Crystal; Space group; Case; experimental value; Functional; Remark; Result
Ni2PtCo3FeMn; P2/m, no. 10; +1.2% (001) biaxial strain; -; PET-OMat-S (machine-learned potential); -; "strain energy E_s 3.667 meV atom⁻¹; ⟨σ_∥⟩ (tension positive) 4.014 GPa"
WSr3O6; C2/m, no. 12; -; -; LAK; -; "absorption edge at α = 10 μm⁻¹ 4.217 eV; reflectance at 589 nm 12.72 %; refractive index n (λ = 589 nm) 2.109; k at 589 nm 0.000; refractive index n (λ = 193 nm) 1.732; k at 193 nm 0.615"
CO2; R-3c, no. 167; -; -; rVV10; -; computed energy band gap 6.29 eV
CuPdPtNi; F-43m, no. 216; -; -; DFT (r2SCAN); -; magnetization M 0.37 μB/atom
AuNaC2; P4/mmm, no. 123; +2% (001) biaxial strain; -; hybrid DFT (HSE06); -; average volume per atom 19.5 Å³ per atom
SrBaSbBr; R3m, no. 160; -; -; rev-vdW-DF2; -; computed min. direct gap 0.943 eV
In6S7; P21/m, no. 11; +1.5% (001) biaxial strain, out-of-plane dimension fixed; unstrained In6S7 (P21/m): band gap = 0.93 eV (optical band-edge spectroscopy); hybrid DFT (HSE06); -; computed min. direct gap 0.993 eV
Li2SnGeS4; Cm; -; -; hybrid DFT (HSE06); -; computed energy band gap 2.50 eV
PtAg; R-3m; -; -; DFT (r2SCAN); -; "lattice parameter a 2.798 Å; length of lattice vector c 28.43 Å; density ρ 15.66 g cm⁻³; mean distance to the closest neighbouring atom 2.798 Å; minimum first-shell coordination distance d_min of Pt 2.798 Å; maximum first-shell bond length around platinum 2.859 Å"
Ru5Ge; Cmmm, no. 65; under +1.5% shear between [001] and [100]; -; DFT (r2SCAN); -; "mean distance to the closest neighbouring atom 2.602 Å; minimum first-shell coordination distance d_min of Ge 2.654 Å; maximum first-shell bond length around germanium 2.781 Å"
Co2NiTa; P4/mmm, no. 123; -; -; PET-OMat-S (machine-learned potential); -; "modulus of rigidity (Hill average) 115.5 GPa; polycrystalline Young's modulus (Hill) 295.1 GPa; elastic tensor component C11 326.7 GPa; elastic tensor component C12 151.8 GPa; elastic tensor component C13 177.4 GPa; elastic tensor component C33 325.6 GPa"
Cu2Ca3O5; Immm, no. 71; -1% (010) biaxial strain; -; DFT-PBEsol; -; "DOS within ~0.2 eV of E_F 0.221 states/eV per atom; strain energy E_s 2.057 meV atom⁻¹; ⟨σ_∥⟩ (tension positive) -2.397 GPa"
tetragonal TiCaO3; -; -2.25% [001] uniaxial strain, lateral dimensions fixed; -; SCAN; -; "orientationally averaged effective hole mass (harmonic average) 1.905 m_0; strain energy E_s 8.683 meV atom⁻¹; applied uniaxial stress (σ > 0 for tension) -10.32 GPa"
C11H17NO3; P1; -; -; r²SCAN+D3(BJ); doubtful; electron effective mass 4.72 m_0
skippenite (Bi2Se2Te); -; -; volume = 29.43 Å³/atom (diffraction); GFN1-xTB (tight binding); -; average volume per atom 27.3 Å³ per atom
Ba2SnTe3; C2/c; at 3 GPa; -; DFT-PBEsol; -; average volume per atom 36.1 Å³ per atom